- FeCoPt2Ni2 (P-6m2), at 4 GPa: MS-PBEl density of states within about 0.2 eV of the Fermi level 0.711 states/eV per atom, spin polarisation near the Fermi level -59.21 %, largest spin moment on one atom 3.084 μB
- Bi₂CuS₃F (P2₁/m), +1% uniaxial deformation along [010]: PET-OMat-S+D3(BJ) (machine-learned potential) energy relative to the unstrained cell 0.355 meV/atom, uniaxial stress, positive in tension 0.576 GPa
- Cs₂GeCl₅Br (I4mm): DFT-r2SCAN volume 31 Å³/atom
- Sr₂Ca₂SbBiO (I4mm): DFT-HSE06 formation energy -1.7 eV/atom
- C₁₀H₈Cl₂CuI₂N₂ (P1̄), under uniaxial strain of +1.5% in the [100] direction, other dimensions fixed: HSE06+D3(BJ) (remark: doubtful) mean electron effective mass 2.84 m_e
- manganese hexafluorotitanate (P1̄), -2% biaxial strain parallel to (010): DFT-PBEsol longest distance from Ti to its first shell of neighbours 1.876 Å, strain normal to the (010) plane -0.921 %
- CClN (I4mm): rVV10 (remark: without LO-TO splitting) highest zone-center phonon frequency 2173 cm-1; vs lab value: CClN (Pmmn): highest zone-centre phonon = 2210 cm⁻¹ (polycrystal, 78 K, Raman)
- Pb₃MgS₃Se (R3m), +1.5% biaxial strain parallel to (0001): AM05 volume 25 Å³/atom